DFT results

Y2ZnO4 (R3m, No. 160) / revPBE / hole conductivity effective mass (directional harmonic mean) 2.617 mₑ
FePt2Ni (Pmmm, No. 47) / EAM (force field) / mean atomic volume 12.7 A^3/atom
w-BN (P63mc), +2% biaxial strain in the (10-10) plane / GFN1-xTB (tight binding) / mean atomic volume 6.1 A^3/atom [expt.: unstrained BN (F-43m): volume = 5.91 Å³/atom (diffraction)]
VNbC2 (P-6m2), -2% biaxial strain in the (0001) plane / DFT (PBEsol) / (0001) out-of-plane strain 2.076 %
ordered KTa0.5Nb0.5O3 (P4/mmm, No. 123) / DFT (PBEsol) (remark: without LO-TO splitting) / maximum zone-center phonon frequency (no LO-TO splitting) 820 cm-1
Ti7NbC4 (R3m, No. 160) / DFT (PBEsol) (remark: doubtful: it includes the strain energy of another functional's geometry) / formation enthalpy -0.69 eV per atom
NaBS2 (R3m, No. 160) / HSE06@PBE / theoretical minimum direct band gap 1.499 eV
SiH (P-3m1, No. 164), (0001) biaxial strain, ε = -2% / PET-MAD-S 1.6+D3(BJ) (machine-learned potential) (remark: without LO-TO splitting) / maximum zone-center phonon frequency (no LO-TO splitting) 2198 cm-1